Calculated properties

Q: What does phonons alone in r2SCAN, at 300 K give for ordered PtHg0.2Zn0.8 in P4/mmm?
A: The mean free path of conduction electrons at 300 K with the r2SCAN meta-GGA is 29.8 nm.

Task: estimate the DFT (r2SCAN) result for Bi2SeS2 in Pnma.
Answer: density ρ 6.87 g/cm^3, energy above the convex hull of competing phases 14 meV/atom and energy of cohesion 3.02 eV atom⁻¹

Task: estimate the HSE06+D3 result for TlBiTe2 in R3m.
Answer: cell volume per atom 33.4 Å³ per atom

Task: estimate the hybrid DFT (HSE06) result for Hf2Pt2InSb in I-42d.
Answer: calculated bandgap 1.18 eV

Q: What does DFT (r2SCAN) give for the (102) face of TaOsSb3 in P-4c2 (remark: may be polar)?
A: The γ_surf is 0.63 J/m².

Q: What does r2SCANh give for BeGa2O4 in I-42d?
A: The calculated bandgap is 4.57 eV.

Task: estimate the r2SCAN+rVV10 result for the (010) face of Pt4Ge3Sb2Te3 in P-1.
Answer: E_vac − EF 4.99 eV

Task: estimate the r2SCAN+U result for β-VO(PO4).
Answer: density ρ 3.23 g/cm^3 and energy above the convex hull of competing phases -64 meV/atom

Q: What does DFT (r2SCAN) give for chalcopyrite MgGeP2 (temperature: 300)?
A: The phonon thermal conductivity κph in the direction where it is highest, from the Boltzmann equation with r2SCAN at 300 K is 25.84 W/m-K, the mean κ_lat at 300 K with no phonon–isotope scattering (r2SCAN phonon BTE) is 24.98 W/m-K, the four-phonon contribution to the total scattering rate of heat-carrying phonons at 300 K (BTE, r2SCAN) is 6.4 %, the phonon mean free path at 50% cumulative lattice thermal conductivity at 300 K (BTE, r2SCAN) is 198.5 nm, the κL along a at 300 K (BTE, r2SCAN) is 22.56 W/m-K and the b-axis lattice thermal conductivity at 300 K from the Boltzmann transport equation with r2SCAN is 22.56 W/m-K.

Task: estimate the DFT (r2SCAN) result for Zr6CoSn2 in P-62m.
Answer: electron velocity at the Fermi level 3.58 10⁵ m/s

Task: estimate the DFT (r2SCAN) result for La3CrS6 in Pnnm.
Answer: cell volume per atom 22.7 Å³ per atom

Q: What does Boltzmann equation in r2SCAN give for ordered Mg0.8Zn0.2S in R3m (temperature: 300, grain: 20)?
A: The direction-averaged lattice contribution to the thermal conductivity at 300 K from Boltzmann transport theory at the r2SCAN level is 16.30 W/m-K, the r2SCAN BTE phonon thermal conductivity κph in the direction of poorest heat conduction at 300 K is 9.87 W/m-K, the ratio of κL in the most conductive direction to that in the least conductive at 300 K (Boltzmann transport, r²SCAN) is 1.98, the average frequency-normalised phonon linewidth at 300 K (Boltzmann transport, r2SCAN) is 0.91 %, the Wigner coherence term as a fraction of the total lattice thermal conductivity at 300 K (r2SCAN, Boltzmann transport) is 1.06 % and the r2SCAN orientationally averaged lattice thermal conductivity κ_lat for 20 nm grains at 300 K is 5 W/m-K.

Task: estimate the DFT (r2SCAN) result for ZnCoMn5N7 in Cm.
Answer: cell volume per atom 9.0 Å³ per atom

Task: estimate the DFT (r2SCAN) result for the (001) surface of Ca4LaBiTa2O12 in P1.
Answer: γ_surf 1.21 J/m²

Task: estimate the r2SCAN+U result for CuBe2CoO4 in R3m.
Answer: heat of formation -2.04 eV atom⁻¹

Task: estimate the DFT (r2SCAN) result for the (110) face of rutile NbO2 in P4_2/mnm.
Answer: E_vac − EF 3.85 eV

Task: estimate the rev-vdW-DF2 result for LuSnSe in P4/nmm.
Answer: heat of formation -1.11 eV atom⁻¹

Q: What does the Boltzmann equation for a metal (on r2SCAN's electron-phonon coupling, with PBEsol's spin-orbit correction) give for purple plague (AuAl2) in Fm-3m (spin-orbit: if heavy)?
A: The r2SCAN electron-phonon resistivity at 300 K, SOC-corrected where applicable is 7.16 micro-ohm cm, the minimum over directions of the phonon-limited resistivity ρ at 300 K (r2SCAN, with SOC correction if any) is 7.16 micro-ohm cm, the resistivity along the most resistive direction divided by that along the least resistive (r²SCAN, any spin-orbit correction included) is 1.00, the r2SCAN electron mean free path at 300 K, including any spin-orbit correction is 16.8 nm, the Drude relaxation time at 300 K (r2SCAN, with any spin-orbit correction) is 13.8 fs and the ρ(300 K) for 8 nm × 8 nm wire (r2SCAN, SOC-corrected where applicable) is 17.5 micro-ohm cm.

Task: estimate the r2SCAN+U result for FeNbO4 in C2/m.
Answer: MFP above which phonons contribute half of κL at 300 K from the Boltzmann transport equation with r²SCAN+U 48.8 nm and 4-phonon to total scattering rate ratio τ_4ph⁻¹/τ_tot⁻¹ for heat-carrying modes (phonon BTE, r2SCAN+U, 300 K) 6.5 %

Q: What does r2SCAN+rVV10 give for Na3VOS3 in R3m?
A: The calculated bandgap is 1.63 eV.

Task: estimate the PBEsol, with the gap widened to HSE06's result for ordered W0.5Mo0.5Se2 in P-6m2 (carriers: holes).
Answer: ε∞ (scissor-corrected to the HSE06 gap) 12.1 and static dielectric constant with the band gap corrected to the HSE06 value 12.4

Task: estimate the r2SCAN+rVV10 result for RhTa13O34 in P1.
Answer: shear modulus 86 GPa and elastic modulus 220 GPa

Q: What does hybrid DFT (HSE06) give for CsPbCu4Br7 in F-43m?
A: The calculated smallest direct band-gap energy Eg,dir is 3.26 eV.

Task: estimate the Meep, on r2SCAN result for CsBa2Pd2Si15 in I-4.
Answer: WGP extinction ratio at 365 nm 47.6 dB and transmission of the wire grid at 365 nm 61 %

Task: estimate the DFT (r2SCAN) result for BaSr2Be4Si4B4O21 in Pmn2_1.
Answer: energy above the convex hull of competing phases 37 meV/atom

Task: estimate the r2SCAN+rVV10 result for BaCd2Zn2Se5 in P-4m2.
Answer: heat of formation -1.07 eV atom⁻¹

Q: What does DFT (r2SCAN) give for Pd2Cu3 in I4/mmm?
A: The heat of formation is -0.11 eV atom⁻¹.

Task: estimate the r2SCAN+rVV10 result for BiTeBr in P3m1.
Answer: phonon thermal conductivity κph in the direction where it is highest, from the Boltzmann equation with r2SCAN at 300 K 3.02 W/m-K

Task: estimate the r2SCAN+DMFT at 600 K with no U on the anions, paramagnetic, from the conductivity under 0.5 eV result for CdNi2O4 in R-3m (double counting: following, bands: r2scan, kelvin: 600, wavelength: 5000).
Answer: ħω_p (DMFT, σ(ω) integrated from 0 to 0.5 eV) 2.05 eV

Q: What does DFT (r2SCAN) give for the (105) surface of Mn3Co4Ge in I4/mmm?
A: The E_vac − EF is 4.18 eV.

Q: What does phonons at Γ and the response to a field (r2SCAN+D4) give for CdAs2Cl2 in R-3m (temperature: 900, bands: hse06, carriers: electrons, doping: 19)?
A: The relative permittivity εr (static, AMSET input) is 7.7 and the effective POP energy is 25 meV.

Experiment gives InSb (F-43m) a volume of 33.85 Å³/atom (diffraction).
Q: What does r2SCAN+rVV10 give for InSb-IV in Cmcm?
A: The cell volume per atom is 27.9 Å³ per atom.